| Crystal | Space group | Case | Functional | Remark | Result | expt. |
|---|---|---|---|---|---|---|
| CuCrS2 | R3m | - | r2SCAN+rVV10 | - | ΔHf -0.78 eV atom⁻¹ | - |
| BaSnGe | Pnma | - | r2SCAN meta-GGA | - | ρ 5.38 g/cc; atomisation energy per atom 3.68 eV atom⁻¹ | - |
| Tl2O | R-3m | - | r2SCAN+rVV10 | - | G-modulus 14 GPa; elastic modulus (E) 36 GPa | - |
| Mg₂MnF₆ | P4₂/mnm | temperature: 300 | r2SCAN+U | - | relative weight of four-phonon processes in the scattering of heat-conducting phonons at room temperature (r2SCAN+U Boltzmann transport) 8.5 %; MFP above which phonons contribute half of κL at room temperature from the Boltzmann transport equation with r²SCAN+U 17.6 nm | - |
| PbGdFeTiO₆ | Pc | - | r2SCAN meta-GGA | - | G-modulus 77 GPa; elastic modulus (E) 202 GPa | - |
| Co₃Zn | Pm-3m | - | r2SCAN meta-GGA | - | net magnetization 1.31 Bohr magnetons per atom | - |
| RbSb2O4(PO4) | C2/c | - | r2SCAN meta-GGA | - | ρ 4.83 g/cc; decomposition energy ΔEd (compound minus competing phases) -32 meV per atom; atomisation energy per atom 4.59 eV atom⁻¹ | - |
| Mg₅CdS₆ | C2/m | - | PBEsol, with HSE06's band energies | - | acoustic-phonon contribution to the hole resistivity, to the nearest 5% 5 %; hole transport relaxation time τh 14 fs; μh (best axis, full matrix elements) 69 cm²/(V s); abs(S) at nh = 10¹⁸ cm⁻³ (same model) 410 μV K⁻¹; m*_DOS,h (HSE06 bands) 0.81 m_0; weighted hole mobility μ(m*_DOS/me)^(3/2) 28 cm²/(V s) | - |
| GeO₂ | Pbcn | - | r2SCAN meta-GGA | - | volume 9.2 Å3/atom | GeO2 (P42/mnm): volume = 9.26 Å³/atom (diffraction) |
| ScGe₂SbTe₆ | R3 | temperature: 300 | Boltzmann equation in r2SCAN+rVV10 | - | κl,avg (300 K, phonon BTE, r2SCAN) 3.07 W m-1 K-1; smallest eigenvalue of the κL tensor at room temperature (r2SCAN-BTE) 1.02 W m-1 K-1; max/min LTC anisotropy at room temperature (DFT-r2SCAN + BTE) 4.00; average phonon linewidth-to-frequency ratio at room temperature from the Boltzmann transport equation with r2SCAN 1.20 %; ratio of coherence conductivity κc to total lattice thermal conductivity κL at room temperature (BTE with the r2SCAN functional) 2.00 % | - |
| GaVO4 | I-4 | - | r2SCAN meta-GGA | - | volume 19.4 Å3/atom | - |
| Y₃AlS₆ | Cmc2₁ | - | HSE06+D3 | - | calculated band-gap energy 3.11 eV | - |
| LiAlTiO₄ | Pnma | - | r2SCANh | - | high-frequency dielectric constant 4.08; frequency of the lowest Γ-point optical mode 125 cm^-1; frequency of the highest optical mode at the Γ point (LO–TO splitting included) 901 cm^-1 | - |
| BaTaN₂ | P4/nmm | - | r2SCAN meta-GGA | the magnetic order is undecided | largest site-resolved magnetic moment 0.09 μ_B; Js 0.07 T; magnitude of the spin polarisation of the Fermi-level density of states 35 % | - |
| perovskite ZnGeO₃ | Pnma | - | r2SCAN meta-GGA | - | volume 9.3 Å3/atom | - |
| Cs₃SrSiS₄I | C2/c | - | r2SCAN meta-GGA | - | lattice thermal conductivity along the most conductive direction at room temperature (BTE, r2SCAN) 0.24 W m-1 K-1 | - |
| ZrN | P-3m1 | wavelength: 633, thickness: 10 | PBEsol, from the optical spectrum | - | plasma frequency of the Drude term 4.47 eV | ZrN (Fm-3m): plasma energy = 7.35 eV (film, 295 K, Drude-Lorentz fit to published optical spectra) |
| Na₂BiTi₂TaO₃F₁₂ | Cc | - | r2SCANh | - | calculated band-gap energy 5.02 eV | - |
| Li₈Mg₄Hg₃ZnP₈ | P-4 | - | r2SCAN meta-GGA | - | electronic contribution to the dielectric constant from r2SCAN 8.76 | - |
| HfVO₃ | R3c | - | HSE06 hybrid DFT | - | volume 11.7 Å3/atom | - |
| HgNiO₂ | R-3m | temperature: 300, grain: 50 | Boltzmann equation in r2SCAN+U | - | mean phonon Γ/ω at room temperature (r2SCAN+U BTE) 1.40 %; coherence fraction κC/κL at room temperature (r2SCAN+U, BTE) 1.00 % | - |
| LiCa₄AlAs₄ | P2₁ | carriers: electrons, per-atom: 0.05 | r2SCAN meta-GGA | - | r2SCAN superconducting Tc for n-type doping of 0.05 electrons/atom 0.3 K; anisotropic Tc at a doping of 0.05 electrons per atom (r2SCAN) 0.3 K; λ (r2SCAN, electron doping of 0.05 e/atom) 0.35; r2SCAN logarithmically averaged phonon energy ħω_log with 0.05 added electrons per atom 15.5 meV | - |
| Al4V2O11 | P321 | - | r2SCAN+D4 | - | ΔHf -2.93 eV atom⁻¹ | - |
| aragonite CaCO₃ | - | - | r2SCAN meta-GGA | - | compression modulus 77 GPa | bulk modulus = 64.8 GPa (aragonite, powder, K0' = 4, high-pressure X-ray diffraction) |